crystal & symmetry & case & theory & remark & result & lab value \\
\hline
Ba$_2$Sr$_2$TeSe$_3$ & P4/mmm & SL with (m, n) = (1, 1) & DFT-PBE & - & ρ$_{calc}$ 4.678 g/cc; mean nearest-neighbour (NN) spacing 3.295 Å; a 6.591 Å; unit-cell parameter c 6.655 Å; Ba–neighbour distance averaged over the 6 closest atoms 3.306 Å; Sr–neighbour distance averaged over the 6 closest atoms 3.306 Å & - \\
ordered Mg$_{0.5}$Zn$_{0.5}$O & P3m1 & SL with (m, n) = (1, 1) & PBEsol+D3(BJ) & - & conduction-band effective mass 0.24 m₀ & - \\
CoCu & P4/mmm & SL with (m, n) = (1, 1) & DFT-PBE & - & formation energy per atom 0.17 eV per atom & - \\
Sn$_2$S$_2$TeSe & P3m1 & SL with (m, n) = (2, 2) & PBE+D3(BJ) & - & average DOS within approximately ±0.4 eV of the Fermi level 0.258 states/eV per atom & - \\
Zr$_2$CN & P$\bar{3}$m1 & SL with (m, n) = (1, 1) & DFT-PBEsol & - & volume 12.3 Å³/atom & - \\
GaP & R$\bar{3}$m & - & GFN1-xTB (tight binding) & - & volume 23.5 Å³/atom & GaP (F-43m): volume = 20.24 Å³/atom (diffraction) \\
ordered In$_{0.5}$Ga$_{0.5}$Te & - & 2D form, 180°-twisted bilayer, Te-on-Te stacking & PBEsol+D4 & - & theoretical direct band gap 1.253 eV & - \\
Mn$_2$FePdNi$_4$ & P$\bar{4}$m2 & SL with (m, n) = (2, 2) & DFT-PBEsol & - & net spin moment 1.47 μ_B/atom & - \\
ordered In$_{0.5}$Ga$_{0.5}$Sb & P3m1 & SL with (m, n) = (1, 1) & PET-MAD-S 1.6 (machine-learned potential) & - & volume 32.0 Å³/atom & - \\
InSe & - & 2D form & SCAN & - & ionization energy 6.25 eV & - \\
WSSe & - & sheet, two layers, turned 180°, Se over a hollow & DFT-HSE06 & doubtful & ionization energy 6.06 eV & - \\
ScSbTe$_3$ & - & 2D form, bilayer, parallel stacking, Te over Sb & DFT-HSE06 & doubtful: the step to a band edge, which was taken from another method's bands, may not hold here & theoretical direct band gap 0.319 eV & - \\
TlPbI$_3$ & Cmcm & - & MACE-MPA-0 (machine-learned potential) & - & volume 43.8 Å³/atom & volume = 40.81 Å³/atom (diffraction) \\
WS$_2$ & - & 2D form, bilayer, one layer rotated by 180°, S at the hollow site & PBE+D3(BJ) & - & ionization energy 5.29 eV & - \\
ordered Cd$_{0.5}$Zn$_{0.5}$O & P$\bar{4}$m2 & - & SevenNet-l3i5 (machine-learned potential) & - & formation energy per atom -1.19 eV per atom & - \\
SbNbC2 & - & sheet, two layers, turned 180°, Sb over C & DFT (LDA) & doubtful & EA 5.55 eV & - \\
ordered W$_{0.5}$Mo$_{0.5}$S$_2$ & P$\bar{6}$m2 & - & rev-vdW-DF2 & - & ρ$_{calc}$ 6.277 g/cc; mean nearest-neighbour (NN) spacing 2.415 Å; a 3.171 Å; unit-cell parameter c 12.39 Å; S–neighbour distance averaged over the 3 closest atoms 2.415 Å & - \\
Sb2SeTe2 & - & sheet, two layers, turned 180°, Te over Se & PBEsol+D3(BJ) & - & theoretical direct band gap 0.432 eV & - \\
YTaSiGe & Pc & SL with (m, n) = (2, 2) & MACE-MPA-0 (machine-learned potential) & - & formation energy per atom -0.46 eV per atom & - \\
CsVI$_3$ & P6$_3$/mmc & - & RPBE & - & maximum site-projected spin moment 2.995 μB & ordered moment = 1.6 μB (CsNiCl3 type, for V, extrapolated to 0 K) \\
PbHgTe$_2$ & - & 2D form & DFT-HSE06 & - & theoretical VBM–CBM gap 1.17 eV & - \\
ordered CsI$_{0.5}$Br$_{0.5}$ & Pmma & SL with (m, n) = (2, 2) & DFT-PBEsol & - & harmonic mean of the directional hole effective masses 0.934 m₀ & - \\
BiSbSeTe2 & - & sheet & r2SCAN+rVV10 & doubtful & EA 4.37 eV & - \\
ordered Zr$_{0.5}$Ti$_{0.5}$ & P$\bar{3}$m1 & SL with (m, n) = (4, 4) & DFT-PBEsol & - & volume 19.5 Å³/atom & - \\